Simulation summary

mTASK run on triclinic C6H12AgN2O8 (space group P-1), at 8 GPa (remark: doubtful: the average over energy may be far from the value at the Fermi level itself, and can even change the other way) finished: density of states within about 0.4 eV of the Fermi level = 0.096 states/eV per atom
HSE12 run on triclinic LiSn2Cl5 (space group P1), +3% biaxial strain in the (001) plane, other dimensions held finished: calculated band gap = 3.7 eV
GFN1-xTB (tight binding) run on tetragonal RhPd8 (space group I4/mmm) finished: elastic constant C44 = 17.43 GPa, Poisson's ratio (Hill average) = 0.463, longitudinal speed of sound in a polycrystal = 3.834 km/s, transverse speed of sound in a polycrystal = 1.012 km/s, elastic Debye temperature = 137.4 K
PBEsol run on trigonal Ru2PtCu4Al3 (space group P3m1) finished: volume = 15 Å³ per atom
r2SCAN run on cubic TiFe4Zn (space group F-43m) (remark: doubtful: it includes the strain energy of another functional's geometry) finished: energy of formation = 0.0 eV per atom
LAK run on triclinic ordered Cd0.5Hg0.25Zn0.25S (space group P1) (remark: doubtful: it includes the strain energy of another functional's geometry) finished: energy relative to the Pm order with 62% unlike pairs = -2.552 meV/atom
LDA run on tetragonal SnCd2HgS4 (space group I-42m) (remark: doubtful) finished: mean electron mass = 0.75 electron masses
PBEsol run on hexagonal CsSrCO3F (space group P-6m2), -1% biaxial strain in the (11-20) plane (remark: doubtful) finished: hole mass (harmonic mean over directions) = 2.005 m_e
HISS run on tetragonal La4AsS7 (space group P-4m2) finished: volume = 23 Å³ per atom
MS1 run on monoclinic K2N2F (space group C2/m) finished: volume = 19 Å³ per atom
TM run on trigonal BaCr2GaO8 (space group P-3), spins ferromagnetic (remark: doubtful: it includes the strain energy of another functional's geometry) finished: energy of formation = -2.0 eV per atom
HISS run on hexagonal cesium manganese bromide (CsMnBr3) (space group P6_3/mmc), +1% biaxial strain in the (0001) plane (remark: not the ground state) finished: mean electron mass = 1.00 electron masses
HSE06 run on cubic Nb2MoNi (space group Fm-3m) (remark: doubtful: a missing or small moment may come from starting with too little spin, or none) finished: volume = 15 Å³ per atom
PBEsol run on wurtzite-stannite copper cadmium germanium sulfide, -1.6% uniaxial strain along [001] finished: calculated band gap = 0.5 eV [expt.: unstrained Cu2CdGeS4 (orthorhombic, Pmn21): band gap = 2.05 eV]
PET-OMAD-S (machine-learned potential) run on rhombohedral HgB2GeO6 (space group R-3), -1.5% biaxial strain in the (11-20) plane finished: energy relative to the unstrained cell = 3.470 meV/atom, mean in-plane stress, positive in tension = -3.831 GPa
r2SCAN run on Pb2SnTiO6 (space group P4/mmm) finished: volume = 13 Å³ per atom
PBEsol run on trigonal Ca3Sc3Sn2TaO14 (space group P321), at 3 GPa finished: volume = 13 Å³ per atom
PBEsol run on Li2CdSiTe4 (space group I-42m) finished: calculated smallest direct gap = 1.266 eV
SevenNet-l3i5 (machine-learned potential) run on rhombohedral TiPt (space group R-3m) finished: energy relative to the Pmma structure = 292.2 meV/atom
RPA@r2SCAN run on NbW (space group Cmmm) finished: energy of formation = 0.0 eV per atom
PBEsol run on rhombohedral RuCuZn2 (space group R-3m) finished: density of states within about 0.2 eV of the Fermi level = 0.540 states/eV per atom, mean Fermi velocity = 4.752 10⁵ m/s, energy relative to the P4/mmm structure = 110.1 meV/atom
r2SCAN run on monoclinic GdY3Sc4O12 (space group Pm) finished: hole mass (harmonic mean over directions) = 1.015 m_e, largest spin moment on one atom = 6.915 μB
HSE06 run on Au2GaSn2 (space group Cmc21), -1.2% uniaxial strain along [010] finished: density of states within about 0.2 eV of the Fermi level = 0.219 states/eV per atom, energy relative to the unstrained cell = 0.685 meV/atom, uniaxial stress, positive in tension = -0.766 GPa
r2SCAN run on 87R-silicon carbide, +2.4% biaxial strain in the (0001) plane finished: volume = 11 Å³ per atom [expt.: unstrained SiC (R3m): volume = 10.36 Å³/atom (diffraction)]
r2SCAN run on orthorhombic PbSnMgSe3 (space group Imm2) finished: mean electron mass = 0.22 electron masses
SevenNet-l3i5 (machine-learned potential) run on orthorhombic BeCd3Se2Te2 (space group Pmm2) finished: shear modulus (Hill average) = 15.04 GPa, Young's modulus (Hill average) = 40.32 GPa, Poisson's ratio (Hill average) = 0.341, longitudinal speed of sound in a polycrystal = 3.413 km/s, transverse speed of sound in a polycrystal = 1.677 km/s, elastic Debye temperature = 181.5 K
SevenNet-0 (machine-learned potential) run on orthorhombic Fe3Pd3Co2 (space group Pmmm) (remark: doubtful: it relaxed to a cell whose proportions differ from the given one's by over 8%) finished: energy of formation = 0.0 eV per atom
PBEsol run on rhombohedral Mn2Ti3GaS8 (space group R-3m) (remark: not the ground state) finished: calculated band gap = 0.0 eV
PBEsol run on monoclinic nickel tungstate (NiWO4) (space group P2/c), +1.5% uniaxial strain along [010] finished: volume = 10 Å³ per atom [expt.: unstrained NiWO4 (P2/c): volume = 10.65 Å³/atom (diffraction)]
HSE06 run on cubic Li2CdSi (space group F-43m), on the lattice of Li2ZnSi finished: calculated band gap = 0.5 eV
LDA run on La2P (space group I4/mmm), -2.25% biaxial strain in the (001) plane finished: volume = 25 Å³ per atom
PBEsol run on cubic CoNi5O8 (space group F-43m) (remark: doubtful) finished: lattice constant a = 8.038 Å, density = 6.143 g/cm³, mean distance to the nearest neighbour = 1.886 Å, shortest distance from Ni to its first shell of neighbours = 1.875 Å, longest distance from Ni to its first shell of neighbours = 1.945 Å